Calculated properties

Task: estimate the r²SCAN result for TiCrAlC (space group P6$_{3}$mc).
Answer: DOS within ~0.4 eV of E$_{F}$ 0.525 states/eV per atom

Q: What does r²SCAN give for ferroelectric orthorhombic hafnium oxide ((001)-plane biaxial strain: -1.2%)?
A: The calculated lowest direct band-gap energy E$_{dir}$ is 5.026 eV.
As measured, unstrained HfO2 (monoclinic, P21/c) has a smallest direct gap of 5.61 eV (powder, 300 K, diffuse reflectance).

Task: estimate the LDA result for R8 silicon.
Answer: energy with respect to the hexagonal diamond structure 123.4 meV per atom

Task: estimate the HSEsol result for a two-dimensional crystal of GeCrTe$_{3}$.
Answer: calculated band-gap energy 0.86 eV

Task: estimate the MACE-MPA-0 (machine-learned potential) result for La$_{2}$YAl$_{3}$O$_{9}$ (space group P4/mmm) ((001)-plane biaxial strain: +0.75%).
Answer: strain energy E$_{s}$ 1.377 meV per atom and ⟨σ$_{∥}$⟩ (tension positive) 2.683 GPa

Task: estimate the GGA-PBE result for Na8InHg3Pb4 (space group P-6m2) (+1.5% biaxial strain in the (0001) plane).
Answer: lattice strain perpendicular to the (0001) planes -0.469 %

Q: What does GGA-PBE give for Ga$_{2}$AlPAs$_{2}$ (space group I$\bar{4}$m2)?
A: The incompressibility is 68 GPa.

Task: estimate the GGA-PBE result for KScZr2O6 (space group Pmm2).
Answer: average electron effective mass 0.83 m_e

Task: estimate the GGA-PBE result for ZrNb$_{2}$N$_{3}$ (space group I4/mmm).
Answer: DOS within ~0.2 eV of E$_{F}$ 0.411 states/eV per atom

Q: What does GGA-PBE give for cubic perovskite yttrium orthoaluminate?
A: The hole conductivity effective mass (directional harmonic mean) is 0.741 m_e.

Task: estimate the GGA-PBEsol result for kesterite Ag$_{2}$ZnSiSe$_{4}$ (under uniaxial strain of +2% in the [100] direction) (remark: doubtful).
Answer: hole conductivity effective mass (directional harmonic mean) 0.837 m_e

Q: What does SevenNet-0 (machine-learned potential) give for Ti$_{4}$WN$_{5}$ (space group Immm)?
A: The ΔH$_{f}$ is -1.45 eV atom⁻¹.

Q: What does PET-MAD-S 1.6 (machine-learned potential) give for WCu$_{5}$ (space group P6$_{3}$22)?
A: The mean atomic volume is 12.3 Å3/atom.

Task: estimate the r²SCAN result for AlHf$_{2}$TaO$_{8}$ (space group I$\bar{4}$).
Answer: mean atomic volume 10.4 Å3/atom

Q: What does GGA-PBE give for MnO$_{2}$ (manganese dioxide) (space group P4$_{2}$nm)?
A: The mean atomic volume is 9.4 Å3/atom.
Experiment gives MnO2 (P42/mnm) a volume of 9.30 Å³/atom (diffraction).

Q: What does RPBE give for monoclinic intermetallic CeCu₃GaAl (space group No. 10) (remark: doubtful: it includes the strain energy of another functional's geometry)?
A: The ΔH$_{f}$ is -0.30 eV atom⁻¹.

Task: estimate the GGA-PBEsol result for zinc-blende tin carbide.
Answer: optical birefringence (extraordinary minus ordinary) 0.000

Q: What does GGA-PBEsol give for LaBi$_{3}$O$_{8}$ (space group Cm) ((100)-plane biaxial strain: +4.5%)?
A: The mean atomic volume is 15.7 Å3/atom.

Q: What does PBE0@PBE give for paraelectric SnPS$_{3}$ ((001)-plane biaxial strain: -0.75%)?
A: The calculated lowest direct band-gap energy E$_{dir}$ is 3.239 eV.

Task: estimate the MACE-MPA-0+D3(BJ) (machine-learned potential) result for InAlO$_{3}$ (space group R32).
Answer: incompressibility 194 GPa

Task: estimate the LDA result for InGa$_{3}$N$_{3}$Sb (space group P3m1).
Answer: DOS within ~0.2 eV of E$_{F}$ 0.135 states/eV per atom

Q: What does GGA-PBE give for thortveitite-type indium germanate ((010)-plane biaxial strain: +3.6%)?
A: The strain energy E$_{s}$ is 18.64 meV per atom and the ⟨σ$_{∥}$⟩ (tension positive) is 6.344 GPa.

Q: What does GGA-PBEsol give for FeSe (iron selenide) (space group R$\bar{3}$m)?
A: The mean atomic volume is 15.6 Å3/atom.
Measurements on FeSe (P4/nmm) find a volume of 19.65 Å³/atom (293 K, diffraction).

Q: What does rSCAN give for CdCu$_{4}$O$_{5}$ (space group I$\bar{4}$m2)?
A: The DOS within ~0.2 eV of E$_{F}$ is 0.989 states/eV per atom.

Task: estimate the HSE result for Al3PAs2 (space group P3m1).
Answer: calculated lowest direct band-gap energy E$_{dir}$ 2.862 eV

Task: estimate the SevenNet-l3i5 (machine-learned potential) result for W$_{6}$AlSi (space group Pm$\bar{3}$).
Answer: incompressibility 245 GPa

Task: estimate the SevenNet-l3i5 (machine-learned potential) result for SnZnSeTe (space group P3m1).
Answer: ΔH$_{f}$ -0.36 eV atom⁻¹

Q: What does SevenNet-0 (machine-learned potential) give for Au$_{3}$Bi$_{3}$In$_{2}$Sn (space group P3m1)?
A: The ΔH$_{f}$ is -0.13 eV atom⁻¹.

Q: What does HSE give for B3 aluminum phosphide?
A: The calculated band-gap energy is 2.35 eV.
In the lab, it shows a band gap of 2.45 eV (300 K, indirect).

Q: What does GGA-PBEsol give for KLaHf2O6 (space group I-42m) (-1.5% uniaxial strain along [001])?
A: The mean atomic volume is 13.4 Å3/atom.

Q: What does MACE-MPA-0 (machine-learned potential) give for EuCo$_{2}$Si$_{2}$ (space group I4/mmm)?
A: The mean atomic volume is 15.6 Å3/atom.

Task: estimate the GGA-PBE result for rhombohedral vanadium sesquioxide (uniaxial [1$\bar{1}$00] strain of +2%, laterally clamped).
Answer: mean nearest-neighbor separation 1.980 Å, distance from oxygen to the closest atom in its first coordination shell 1.978 Å and longest O bond length in the first coordination shell 2.066 Å